Task: estimate the DFT-r2SCAN result for the lithium tantalum nitride LiTa$_{3}$N$_{4}$ (Pm$\bar{3}$m).
Answer: average volume per atom 10.1 Å3/atom

Task: estimate the DFT-r2SCAN result for cubic niobium carbide.
Answer: average volume per atom 11.2 Å3/atom
When NbC (Fm-3m) is measured, the volume is 11.16 Å³/atom (diffraction).